Computed values

compound & symmetry & case & theory & remark & result & experimental value \\
\hline
3R-niobium(IV) sulfide & - & biaxially strained by -0.5% in the (0001) plane & LDA (VWN) & - & theoretical E_gap 0.00 eV & unstrained NbS2 (P63/mmc): band gap = 0 eV (a metal, no gap) \\
cadmium metagermanate ilmenite & - & - & r²SCAN+D3(BJ)-ATM & - & static dielectric constant 12.3 & - \\
CrAg₅ & Cmmm & - & DFT (PBEsol) & - & theoretical density 9.923 g/cm3; mean NN distance 2.841 Å; unit cell dimension a 4.056 Å; unit-cell parameter b 12.10 Å; cell parameter along the c axis 4.033 Å; mean distance between the silver site and the 12 closest atoms 2.859 Å & - \\
silver gallate & I4̄2d & - & SevenNet-0 (machine-learned potential) & doubtful: the cell is unstable against strain in DFT & shear modulus (VRH average) 15.70 GPa; Hill-averaged Young's modulus 44.78 GPa; C11 131.1 GPa; C12 108.9 GPa; C13 89.25 GPa; C33 99.52 GPa & - \\
InAlCl6 & C2 & - & BEEF-vdW & - & V/N 26.5 Å3/atom & - \\
D1a WNi₄ & - & - & r²SCAN+rVV10 & - & E_form -0.07 eV atom⁻¹ & - \\
Al₄P₂AsSb & P3m1 & - & PET-OMat-S (machine-learned potential) & - & V/N 23.6 Å3/atom & - \\
ZrIr₂Ga & I4/mmm & - & DFT (PBEsol) & - & DOS within ~0.2 eV of EF 0.258 states/eV per atom; average electron speed at the Fermi level 8.067 10⁵ m/s; shear modulus (VRH average) 80.65 GPa; Hill-averaged Young's modulus 216.7 GPa; C11 284.9 GPa; C12 207.0 GPa & - \\
ScTaO4 & I-4m2 & -0.75% uniaxial strain along [001] & OFR2 & - & V/N 13.1 Å3/atom & - \\
CaTi2Ga4 & I4/mmm & - & r2SCAN meta-GGA & doubtful: the average over energy may be far from the value at the Fermi level itself, and can even change the other way & DOS within ~0.2 eV of EF 0.775 states/eV per atom & - \\
Mg₃CdTe₃S & R3m & - & rSCAN & - & energy of mixing ΔE_mix (reference states: Mg₃CdTe₄ and Mg₃CdS₄, both in space group P4̄3m) 31.60 meV/atom & - \\
AuCu₂Zn & P4/mmm & - & DFT (PBEsol) & - & C13 142.6 GPa; C33 185.2 GPa; C44 72.02 GPa; unscreened plasma energy averaged over polarisation directions 8.154 eV; in-plane Drude plasma frequency 8.358 eV; Drude plasma energy ħω_p along the c axis 7.730 eV & - \\
GaAlS3 & Cc & +0.5% uniaxial strain along [001] & r2SCAN meta-GGA & - & distance from S to its farthest first-shell neighbor 2.333 Å; mean transverse normal strain -0.129 % & - \\
HfVN₂ & Pmmn & - & DFT (PBEsol) & not the ground state; doubtful & lowest zone-center optical phonon frequency (negative if imaginary) -234.2 1/cm & - \\
Cd₄Zn₂Se₅Te & P3m1 & external pressure of 1.5 GPa & PET-OMat-S (machine-learned potential) & - & V/N 27.9 Å3/atom & - \\
Mo₃N₂ & R3̄m & - & r2SCAN meta-GGA & - & unit cell dimension a 2.851 Å; cell parameter along the c axis 23.88 Å; theoretical density 9.363 g/cm3; mean NN distance 2.146 Å & - \\
La₄In₃Ga & R3̄m & - & r2SCAN meta-GGA & - & theoretical E_gap 0.00 eV & - \\
Sn₃SiO₈ & C2/m & - & r2SCAN meta-GGA & - & theoretical density 6.507 g/cm3; mean NN distance 1.897 Å; unit cell dimension a 9.111 Å; unit-cell parameter b 6.152 Å; cell parameter along the c axis 4.664 Å; conventional unit cell angle β 90.08 ° & - \\
YMoN₃ & Ama2 & (010) biaxial strain, ε∥ = +1.5%, ε⊥ = 0 & r2SCAN meta-GGA & - & lowest zone-center optical phonon frequency (negative if imaginary) 70.12 1/cm; direction-averaged optical dielectric constant 7.536; directionally averaged long-wavelength refractive index 2.745 & - \\
argon & P6₃/mmc & external pressure of 3 GPa & rVV10 & doubtful: two programs disagree under rVV10 & lowest zone-center optical phonon frequency (negative if imaginary) 65.48 1/cm & - \\
AsSCl & P2₁/m & - & rVV10 & doubtful & electron effective mass m* 0.35 mₑ & - \\
PtNiCu2 & I4/mmm & - & PET-OMat-S (machine-learned potential) & - & E_form -0.07 eV atom⁻¹ & - \\
Sr2IrRuFe2Si4 & C222 & - & HSEsol & - & theoretical E_gap 0.00 eV & - \\
Hf₃ZrCN₃ & Pmm2 & - & r2SCAN meta-GGA & doubtful: the k-mesh, or the interpolation on it, may be too coarse & DOS within ~0.2 eV of EF 0.282 states/eV per atom & - \\
InGa₂AlSb₄ & R3m & - & DFT (PBEsol) & - & E_form -0.09 eV atom⁻¹ & - \\
SrLaAuGa & F4̄3m & - & MS-PBEl & - & E_form -0.58 eV atom⁻¹ & - \\
HfNiSi2 & Pmn21 & - & r²SCAN+rVV10 & - & V/N 13.8 Å3/atom & - \\
Ba2CaSeO6 & Fm-3m & - & r2SCAN meta-GGA & - & V/N 13.8 Å3/atom & - \\
Na₄ZnP₂ & R3̄m & - & DFT (PBEsol) & doubtful & static dielectric constant 9.5 & - \\
KRbAuBr3I & Pm & - & HSE06 hybrid DFT & - & bulk modulus B 10 GPa & - \\
cadmium tin diphosphide chalcopyrite & - & applied [001]–[100] shear of +2.25% & DFT (PBEsol) & without LO-TO splitting & ω_max(Γ) 340 1/cm & - \\
CdGa4P4Te & R3m & - & r2SCAN meta-GGA & - & theoretical direct band gap 0.303 eV & - \\